According to r2SCAN+D3, CoGa2O4 (space group Imma) has a site-resolved spin magnetic moment of Co of 2.52 μB.
At the r2SCAN+D4 level, cobalt thiophosphate (space group C2/m) shows a site-resolved spin magnetic moment of Co of 2.44 μB. When it is measured, the ordered moment is 3.36 μB (for Co, at 4 K, by neutron diffraction, on a single crystal).
At the RPBE level, Co2Al5 (space group P63/mmc) shows a site-resolved spin magnetic moment of Co of 0.00 μB.
According to AM05, Co2TiSi (space group Fm-3m) has a site-resolved spin magnetic moment of Co of 0.91 μB and a site-resolved spin magnetic moment of Ti of 0.01 μB.
At the BEEF-vdW level, C15 TaCo2 (space group Fd-3m) shows a site-resolved spin magnetic moment of Co of 0.44 μB.
At the rev-vdW-DF2 level, alpha-dicobalt silicide shows a site-resolved spin magnetic moment of Co of 0.33 μB.
At the rev-vdW-DF2 level, stannite-type copper cobalt tin sulphide shows a site-resolved spin magnetic moment of Co of 1.86 μB.
At the revPBE level, Heusler Co2FeGe (space group Fm-3m) shows a site-resolved spin magnetic moment of Co of 1.44 μB and a site-resolved spin magnetic moment of Fe of 2.93 μB. Experimentally, it has an ordered moment of 2.56 μB (for Fe, 5 K, powder neutron diffraction).